| compound | space group | case | theory | remark | result | expt. |
|---|---|---|---|---|---|---|
| FeRu3Ga4 | P4/mmm | - | r2SCAN meta-GGA | - | electronic density of states near the Fermi level (within about 0.4 eV) 0.629 states/eV per atom; largest atomic spin magnetic moment 2.483 μB | - |
| Fe2B (diiron boride) | I4/mcm, tetragonal | - | DFT (PBEsol) | - | electronic density of states near the Fermi level (within about 0.4 eV) 0.873 states/eV per atom; near-E_F spin polarization -4.72 %; largest atomic spin magnetic moment 1.697 μB | ordered moment 1.9 μB (tetragonal CuAl2-type, for Fe) |
| TlPdF3 | Pm-3m, cubic | - | vdW-DF3-opt2 | - | electronic density of states near the Fermi level (within about 0.4 eV) 0.276 states/eV per atom | - |
| WTi2SnS8 | C2/m, monoclinic | neutral Ti monovacancy, 36-atom cell | HSE06 hybrid DFT | - | electronic density of states near the Fermi level (within about 0.4 eV) 0.201 states/eV per atom | - |
| Ca4Au3Sb | I4/mmm, tetragonal | neutral Au monovacancy (14-fold site), 32-atom cell | r2SCAN meta-GGA | doubtful | electronic density of states near the Fermi level (within about 0.4 eV) 0.456 states/eV per atom | - |
| V3Cr2 | I4/mmm, tetragonal | - | DFT (PBEsol) | - | electronic density of states near the Fermi level (within about 0.4 eV) 1.172 states/eV per atom | - |
| WMo3Cu2Al10 | Cmmm, orthorhombic | neutral Cu monovacancy, 32-atom cell | HSE06 hybrid DFT | - | electronic density of states near the Fermi level (within about 0.4 eV) 0.094 states/eV per atom | - |
| Co8NiAg | P3m1, trigonal | - | optB86b-vdW | - | electronic density of states near the Fermi level (within about 0.4 eV) 0.947 states/eV per atom; near-E_F spin polarization -58.46 %; largest atomic spin magnetic moment 1.649 μB | - |
| Ni5Au4 | I4/mmm, tetragonal | - | r2SCAN meta-GGA | doubtful | electronic density of states near the Fermi level (within about 0.4 eV) 1.054 states/eV per atom | - |
| Hf2NbZr3GeSi2 | Amm2 | - | optB88-vdW | - | electronic density of states near the Fermi level (within about 0.4 eV) 0.515 states/eV per atom | - |
| Pt4Ni | I4/m, tetragonal | neutral Ni monovacancy, 30-atom cell | r2SCAN meta-GGA | - | electronic density of states near the Fermi level (within about 0.4 eV) 1.126 states/eV per atom; near-E_F spin polarization -22.95 %; net spin magnetization integrated over the cell 12.59 μB; largest atomic spin magnetic moment 1.083 μB | - |
| LaYPd5Ga2 | P4/mmm, tetragonal | Si on the Ga site, 1 in 8 | HSE06 hybrid DFT | - | electronic density of states near the Fermi level (within about 0.4 eV) 0.385 states/eV per atom | - |
| Co3Ni5 | Cmmm, orthorhombic | Fe on the Ni site (site 3 of 3), 1 in 20 | r2SCAN meta-GGA | - | electronic density of states near the Fermi level (within about 0.4 eV) 0.916 states/eV per atom; near-E_F spin polarization -70.41 %; net spin magnetization integrated over the cell 39.1 μB; largest atomic spin magnetic moment 3.015 μB | - |
| ZrTa2Si2 | P4/mbm | - | HSE06 hybrid DFT | - | electronic density of states near the Fermi level (within about 0.4 eV) 0.223 states/eV per atom | - |
| PtNi2Cu3Al6 | I4mm, tetragonal | In on the Al site (next to 6 Al, 2 Cu, 4 Ni and 2 Pt), 4.17% In | r2SCAN meta-GGA | - | electronic density of states near the Fermi level (within about 0.4 eV) 0.267 states/eV per atom | - |
| Sc2VO5 | I-4 | In substituting for V (4-fold site), 1 in 5 | DFT (PBEsol) | - | electronic density of states near the Fermi level (within about 0.4 eV) 0.214 states/eV per atom; near-E_F spin polarization 94.80 %; net spin magnetization integrated over the cell 3 μB; largest atomic spin magnetic moment 0.591 μB | - |
| TaPt2Ni | Pmmn | Nb substituting for Ta, 1 in 8 | r2SCAN+SOC | - | electronic density of states near the Fermi level (within about 0.4 eV) 0.542 states/eV per atom | - |
| Co3PdN | Pm-3m | neutral Pd vacancy, 40-atom cell | mBEEF | - | electronic density of states near the Fermi level (within about 0.4 eV) 0.605 states/eV per atom; near-E_F spin polarization -69.72 %; net spin magnetization integrated over the cell 44.3 μB; largest atomic spin magnetic moment 1.823 μB | - |
| TaNbMoAl9 | Fmm2, orthorhombic | Ge on the Al site (next to 8 Al, 2 Nb and 2 Ta), 1 in 27 | HSE06 hybrid DFT | - | electronic density of states near the Fermi level (within about 0.4 eV) 0.301 states/eV per atom | - |
| ZrNb3C3 | R3m | Hf substituting for Zr, 1 in 4 | rMS-RPBEl | - | electronic density of states near the Fermi level (within about 0.4 eV) 0.541 states/eV per atom | - |
| rock-salt scandium monosulfide | - | Sn on the Sc site, 1 in 16 | vdW-DF3-opt2 | - | electronic density of states near the Fermi level (within about 0.4 eV) 0.521 states/eV per atom | - |
| WAlO4 | P2_1/c, monoclinic | - | BEEF-vdW | - | electronic density of states near the Fermi level (within about 0.4 eV) 0.473 states/eV per atom | - |
| CoPt2Al | I4/mmm, tetragonal | Sn on the Al site, 1 in 8 | r2SCAN meta-GGA | - | electronic density of states near the Fermi level (within about 0.4 eV) 0.285 states/eV per atom; near-E_F spin polarization -19.77 %; net spin magnetization integrated over the cell 17.47 μB; largest atomic spin magnetic moment 2.030 μB | - |
| Ni2AgCuAl6 | P3m1, trigonal | - | r2SCAN meta-GGA | - | electronic density of states near the Fermi level (within about 0.4 eV) 0.195 states/eV per atom | - |